DFT results

According to GGA-PBEsol, Hf2S (P63/mmc) (-0.8% uniaxial strain along [1-100]) has a calculated band gap of 0.00 eV.
At the PET-OMat-S (machine-learned potential) level, Zn4NiPt5 (P4/mmm) shows a minimum optical phonon frequency ω_min at the Γ point (imaginary modes negative) of 39.46 cm^-1.
In the lab, InSe (P63/mmc) shows a band gap of 1.27 eV (300 K, optical absorption). According to B3LYP, beta-InSe (P63/mmc) has a calculated smallest direct gap of 1.530 eV.
According to GGA-PBEsol, Al5Ag6Ti (Cmmm) (+1% biaxial strain in the (001) plane) has an atomic volume of 16.2 Å3/atom.
At the LAK level, Cu2Ni5V (I4/mmm) (+2.4% biaxial strain in the (001) plane) shows an electronic DOS in a window of about ±0.2 eV centered on the Fermi energy of 0.618 states/eV per atom.
According to rigid-ion Morse (force field), CaGe4O9 (C2) has a G_VRH of 45.38 GPa, a Young's modulus (Voigt–Reuss–Hill average) of 119.6 GPa, a νH of 0.318, a polycrystalline longitudinal sound velocity of 6.217 km/s, a polycrystalline shear wave velocity of 3.212 km/s and a Debye characteristic temperature from elastic data of 457.7 K.
According to MS2, an ultrathin sheet of CdI2 has an effective mass of electrons of 0.49 m0.
At the r2SCAN meta-GGA level, Ti2Si2O7 (C2/m) (+0.75% uniaxial strain along [010]) (remark: doubtful: it relaxed to a cell whose proportions differ from the given one's by over 8%) shows a magnetic moment per atom of 0.18 μB/atom.
Measurements on AuTi (Pm-3m) at ambient pressure find a volume of 17.23 Å³/atom (diffraction). According to MACE-MPA-0 (machine-learned potential), B19 AuTi (Pmma) (at 2.5 GPa) has an atomic volume of 16.7 Å3/atom.
According to HSE06 hybrid DFT, Sr3Al3Si2SbO14 (P321) has a cell parameter a of 8.226 Å, a unit cell dimension c of 5.020 Å, a volumetric mass density of 4.209 g cm⁻³, an average nearest-neighbor distance of 1.810 Å, a shortest center-to-vertex distance in the Sb coordination polyhedron of 1.975 Å and a maximum distance from Sb to its first-shell neighbors of 1.975 Å.
According to r2SCAN+rVV10, ReSnSe4 (C2/m) has an electronic DOS in a window of about ±0.2 eV centered on the Fermi energy of 0.418 states/eV per atom, a DOS spin polarization near EF of 35.48 % and a largest atomic spin magnetic moment of 1.862 μB.
At the GGA-PBEsol level, PtMnO2 (R-3m) (remark: doubtful; without LO-TO splitting) shows a top zone-centre optical mode of 688 cm^-1.
At the GGA-PBEsol level, Bi4Sr4K2RbCs (I4mm) (+1.6% biaxial strain in the (001) plane, other dimensions held) shows a harmonic average of the effective mass of holes over crystal directions of 0.702 m0, a median ħω of optical transitions of 2.771 eV, a strain energy Es of 2.073 meV atom⁻¹ and a ⟨σ∥⟩ (tension positive) of 0.468 GPa.
At the EAM (force field) level, Ni2Ta (Fd-3m) shows a compression modulus of 172 GPa.
At the LAK level, SnCo7 (Fm-3m) (+2.4% uniaxial strain along [110]) (remark: doubtful) shows an atomic volume of 13.0 Å3/atom.
At the r2SCAN meta-GGA level, ZrSnO3 (P4mm) (+0.5% uniaxial strain along [110]) shows a calculated band gap of 1.62 eV.
According to DFT-LDA, BiCs2SbO4 (C2) has an atomic volume of 22.4 Å3/atom.
At the r2SCAN meta-GGA level, Nb4Pd3 (P6/mmm) shows a compression modulus of 206 GPa.
According to GGA-PBEsol, Ga4PAsSb2 (Cm) (+4.5% shear strain between [001] and [010]) has a strain energy Es of 5.835 meV atom⁻¹ and a shear stress τ of 1.686 GPa.
According to HSE12s, an ultrathin sheet of Ge2Bi2Se5 has a calculated band gap of 1.04 eV.
According to GGA-PBEsol, Al6NiTi (C2/m) has an atomic volume of 14.8 Å3/atom.
According to r2SCAN meta-GGA, SnPbCu2SeTe3 (Ama2) has a volumetric mass density of 6.148 g cm⁻³, an average nearest-neighbor distance of 2.619 Å, a cell parameter a of 8.819 Å, a b of 9.332 Å, a unit cell dimension c of 12.01 Å and a mean distance between the lead site and the 4 closest atoms of 3.072 Å.
At the HSE06 hybrid DFT level, AgCsS3 (C2/c) shows a shortest center-to-vertex distance in the Ag coordination polyhedron of 2.369 Å and a maximum distance from Ag to its first-shell neighbors of 2.369 Å.
In experiments on W2B (I4/mcm), a = 5.564 Å (tetragonal) and the density is 17.09 g/cm³. At the r2SCAN meta-GGA level, W2B (I4/mcm) shows a cell parameter a of 5.559 Å, a unit cell dimension c of 4.762 Å, a volumetric mass density of 17.09 g cm⁻³, an average nearest-neighbor distance of 2.382 Å, a shortest center-to-vertex distance in the B coordination polyhedron of 2.381 Å and a maximum distance from B to its first-shell neighbors of 2.382 Å.
According to revPBE0, Ga3In4P3As4 (R3m) (at 4.5 GPa) has a calculated smallest direct gap of 1.733 eV.
At the PET-OMat-S (machine-learned potential) level, Ru2LaBaO6 (P4/mmm) shows an atomic volume of 13.0 Å3/atom.
Experimentally, Ar (Fm-3m) has an electron mass of 0.5 m_e (solid, from Wannier series of Xe impurity, impurity exciton spectra). According to mTASK, fcc Ar (Fm-3m) has an effective mass of electrons of 0.58 m0.
At the GGA-PBEsol level, LiPdV2 (P4/mmm) shows an E_f of 0.08 eV/atom.
In the lab, SbSeI (Pnma) shows a density of 5.8 g/cm³ (single crystal). At the HSE06+D3 level, SbSeI (P63mc) shows a volumetric mass density of 5.476 g cm⁻³, an average nearest-neighbor distance of 2.904 Å, a cell parameter a of 4.098 Å, a unit cell dimension c of 13.66 Å and a mean distance between the iodine site and the 3 closest atoms of 3.156 Å.
According to r2SCAN+rVV10, VTe5 (Cmcm) has an E_f of -0.20 eV/atom.
At the GGA-PBEsol level, AlIr6Zr (P4/mmm) shows an atomic volume of 14.6 Å3/atom.
As measured, BaBiO3 (C2/m) at ambient pressure has a volume of 16.51 Å³/atom (diffraction). According to PET-OMat-S (machine-learned potential), BaBiO3 (Pm-3m) (at 16 GPa) has an atomic volume of 15.5 Å3/atom.